## beta-Si3N4 (P63/m), +2.4% uniaxial strain along [1-100]
PBE results
remark: doubtful
CBM effective mass: 0.51 m_0
measured: Si3N4 (amorphous): electron mass 0.5 m_e (film, approximate value)

## CsCl-type TlBr (Pm-3m)
PW91 results
calculated band gap: 1.64 eV
measured: band gap 2.68 eV (CsCl type, indirect)

## MgO₅Zn₄ (Cm), under biaxial strain of +1% in the (100) plane
HSE06@PBE results
calculated minimum direct band gap: 2.859 eV
measured: Zn0.8Mg0.2O (alloy, Fm-3m): smallest direct gap 4.73 eV (film, abstract says band gap)

## Ag₂CuIr₃ (P3m1)
PET-OMat-S (machine-learned potential) results
bulk elastic modulus: 188 GPa

## CoPS₃, two-dimensional structure
PBEsol results
mean nearest-neighbour (NN) spacing: 2.135 Å
vertical height h between the lowest and highest atoms: 2.716 Å
lattice parameter a: 5.709 Å
average Co-site bond length (6 nearest neighbors): 2.269 Å

## Mg3CTe (Pm-3m), +2.4% biaxial strain in the (001) plane
r2SCAN results
strain energy per atom: 8.963 meV atom⁻¹
avg. in-plane stress (+ = tension): 3.237 GPa

## MoSi₂Zr (R-3m)
SCAN results
near-Fermi-level density of states (DOS, window half-width ≈ 0.2 eV): 0.580 states/eV per atom
Fermi-surface average of vF: 3.611 10⁵ m/s

## TaTe₈V (P422), under biaxial strain of +2.4% in the (110) plane
SevenNet-l3i5 (machine-learned potential) results
strain energy per atom: 3.793 meV atom⁻¹
avg. in-plane stress (+ = tension): 0.758 GPa

## As₃Ga₃In₄Sb₄ (Cm), under 1.5 GPa
r2SCAN results
calculated minimum direct band gap: 0.181 eV

## GeSb₂Se₄ (I-4m2)
r2SCAN results
ΔEf: -0.15 eV atom⁻¹

## V10BGe6 (P-31m)
PBE results
magnetization M: 0.00 μ_B/atom

## K₂O (Fm-3m)
PBE results
calculated minimum direct band gap: 2.178 eV

## MoTaTiW (Pmmn), +1.5% [100] uniaxial strain
r2SCAN results
lattice parameter a: 3.262 Å
lattice constant b: 4.566 Å
c-axis length: 8.842 Å
mass density: 12.82 g cm⁻³
mean nearest-neighbour (NN) spacing: 2.713 Å
min. Ta–1NN distance: 2.742 Å

## CGe₄ (Imma)
LDA results
ΔEf: 0.65 eV atom⁻¹

## B₂NP (R3m)
PBEsol results
remark: without LO-TO splitting
highest phonon wavenumber at q = 0 (without LO–TO splitting): 987 cm^-1

## AsGa₂InN₂ (P3m1)
PET-OMat-S (machine-learned potential) results
ΔEf: -0.09 eV atom⁻¹

## Ge₆Si₅Sn (P3m1)
PET-MAD-S 1.6 (machine-learned potential) results
ΔEf: 0.06 eV atom⁻¹

## CuS₂Sb (Pnma), +1% [001] uniaxial strain
PET-OMat-S (machine-learned potential) results
atomic volume: 21.3 Å3/atom
measured: unstrained CuS2Sb (Pnma): volume 20.69 Å³/atom (diffraction)

## alpha-Ga₂O₃
PBEsol results
remark: without LO-TO splitting
highest phonon wavenumber at q = 0 (without LO–TO splitting): 670 cm^-1
measured: Ga2O3 (corundum, R-3c): highest zone-centre phonon 686.7 cm⁻¹ (film, Raman scattering)

## AlNbO₆Pb₂ (P4/mmm)
WC results
remark: doubtful: it includes the strain energy of another functional's geometry
ΔEf: -2.19 eV atom⁻¹

## LiCo7O8 (R-3m)
PET-OMat-S (machine-learned potential) results
remark: doubtful; without LO-TO splitting
highest phonon wavenumber at q = 0 (without LO–TO splitting): 488 cm^-1

## S₂Se₂VW (P3m1)
LDA results
near-Fermi-level density of states (DOS, window half-width ≈ 0.2 eV): 0.407 states/eV per atom
spin polarization near EF: -22.75 %
largest atomic spin magnetic moment: 0.537 μ_B

## MgO₇Zn₆ (C2/m), cell parameters taken from CdZn₆O₇
PBE results
CBM effective mass: 0.17 m_0

## K₂O₆TaV (Fm-3m)
LDA results
remark: doubtful
CBM effective mass: 0.40 m_0

## NbO₈Ti₃ (C2/m), under biaxial strain of -1% in the (001) plane
GFN1-xTB (tight binding) results
calculated band gap: 0.00 eV

## NbO₆ScSr₂ (I4/m), +1.5% [100] uniaxial strain
r2SCAN results
atomic volume: 13.3 Å3/atom

## Ca3Al2N4 (C2/c), -1% uniaxial strain along [001]
PET-OMat-S (machine-learned potential) results
strain energy per atom: 0.621 meV atom⁻¹
σ_uniaxial (tensile > 0): -1.452 GPa

## TeMoO6 (P4/mbm)
r2SCAN results
ΔEf: -1.42 eV atom⁻¹

## HgSe₂Zn (P6₃mc), cell parameters taken from HgZnS₂
Stillinger-Weber (force field) results
bulk elastic modulus: 91 GPa

## VSn3S8 (P2/m), -0.75% uniaxial strain along [100]
LDA results
magnetization M: 0.06 μ_B/atom

## Hf₂VY (Pmm2)
optB88-vdW results
magnetization M: 0.37 μ_B/atom

## MoReS2Se2 (Cm), -2.4% uniaxial strain along [010], other dimensions held
LDA results
remark: doubtful: the cells may differ in a second way, such as a distortion that only some of them made, so their differences needn't come from the stated change
near-Fermi-level density of states (DOS, window half-width ≈ 0.4 eV): 0.396 states/eV per atom